r2SCAN+D4 gives GeI2 (space group R-3m) an average volume per atom of 36.5 Å³/atom. In experiments on GeI2 (P-6m2), the volume is 32.94 Å³/atom (diffraction).
DFT (r2SCAN) gives ordered LiEuSb0.5As0.5 (space group P21/m) an average volume per atom of 23.9 Å³/atom.
hybrid DFT (HSE06) predicts that K2LiScF6 (space group R-3m) has a magnetic moment of 0.00 Bohr magnetons per atom.
DFT (r2SCAN) predicts that Li3Al2CrO6 (space group C2/m) has a calculated bandgap of 3.69 eV.
r2SCAN+rVV10 gives PrBi2O4Br (space group P4/mmm) a mass per unit volume of 8.09 g/cm3 and a decomposition energy (negative if stable) of -75 meV/atom.
DFT (r2SCAN) predicts that LiCaPaF8 (space group I-4) has an average volume per atom of 13.7 Å³/atom.
DFT-PBE gives VBeAl2 (space group P4/nmm) a ΔH_f of -0.13 eV atom⁻¹.
r2SCAN+U gives monoclinic NaNiO2 a ΔH_f of -1.34 eV atom⁻¹.
r2SCAN+U gives Eu2CrTaO6 (space group Pn-3) an average volume per atom of 12.2 Å³/atom.
DFT (r2SCAN) gives Ta3Re3SiB2 (space group P-62m) a magnetic moment of 0.00 Bohr magnetons per atom.
r2SCAN+rVV10 gives Cs2TlRhF6 (space group Fm-3m) a magnetic moment of 0.00 Bohr magnetons per atom.
DFT (r2SCAN) predicts that La3Os2O10 (space group C2/m) has a mass per unit volume of 8.04 g/cm3, a decomposition energy (negative if stable) of -32 meV/atom and a cohesive energy of 6.30 eV atom⁻¹.
r2SCAN+rVV10 gives LiMgNi3Ga (space group P63mc) (spin polarization neglected) a ΔH_f of -0.23 eV atom⁻¹.
DFT (r2SCAN) gives KPt4P (space group P-1) (spin polarization neglected) an average volume per atom of 25.6 Å³/atom.
DFT (r2SCAN) predicts that LiFeAs (space group P-62m) has a decomposition energy (negative if stable) of 90 meV/atom and a DOS at the Fermi level of 0.32 per eV per atom.
hybrid DFT (HSE06) gives K2PdClF3 (space group P1) a calculated E_g^dir of 3.86 eV.